DFT results

Crystal; Symmetry; Case; Method; Remark; Result; experimental value
MgZn3Cl8; C2; -; GGA-PBEsol; -; "density 2.594 g/cc; average distance from each atom to its closest neighbor 2.270 Å; conventional-cell β 90.03 degrees; average distance from Zn to its 4 nearest neighbors 2.265 Å; average distance from Mg to its 4 nearest neighbors 2.352 Å"; -
blue gold (In2Au); -; -; PET-OMAD-S (machine-learned potential); -; cell volume per atom 23.3 Å³ per atom; volume = 22.91 Å³/atom (diffraction)
GaLa2MgN; P4/mmm; -; PBEsol+SOC; -; N(E) within ~0.2 eV of EF 0.420 states/eV per atom; -
TaMo2Pt; P42/mmc; -; HSE; doubtful: it includes the strain energy of another functional's geometry; formation energy per atom -0.20 eV/atom; -
CaAuIn2; Cmcm; -; r²SCAN; -; "N(E) within ~0.4 eV of EF 0.301 states/eV per atom; max. Γ phonon freq. (computed cell) 179.4 cm^-1"; -
Ga3Ni4Mn; R-3m; -; HSE03; -; cell volume per atom 12.2 Å³ per atom; -
TiZnY2O6; R-3; -; HSE; -; formation energy per atom -3.08 eV/atom; -
Ni3CoLa4Ca2; Cm; -1% biaxial strain in the (001) plane; PET-OMat-S (machine-learned potential); without LO-TO splitting; highest phonon wavenumber at q = 0 (without LO–TO splitting) 167 cm^-1; -
SnZnCa; P6_3mc; at 0.5 GPa; r²SCAN; -; "cell length a 4.633 Å; c-axis length 7.543 Å; density 5.310 g/cc; average distance from each atom to its closest neighbor 2.851 Å; shortest Sn–neighbor distance in the first coordination shell 2.762 Å; longest center-to-vertex distance in the Sn coordination polyhedron 3.408 Å"; SnZnCa (P63mc) at ambient pressure: a = 4.621, c = 7.643 Å
zinc-blende beryllium telluride; -; -1.5% uniaxial strain along [110]; GGA-PBEsol; -; "minimum optical phonon frequency ω_min at the Γ point (imaginary modes negative) 474.6 cm^-1; orientation-averaged phonon thermal conductivity at 300 K 85.91 W/(m·K); orientation-averaged phonon thermal conductivity at 300 K for isotopically pure material 170.8 W/(m·K)"; -
HfZrSe2Te2; Cm; -; optB88-vdW; -; N(E) within ~0.2 eV of EF 0.166 states/eV per atom; -
KTl2TaO4; Cm; -1.5% biaxial strain in the (001) plane; DD-RSH-CAM; -; calculated energy gap 4.67 eV; -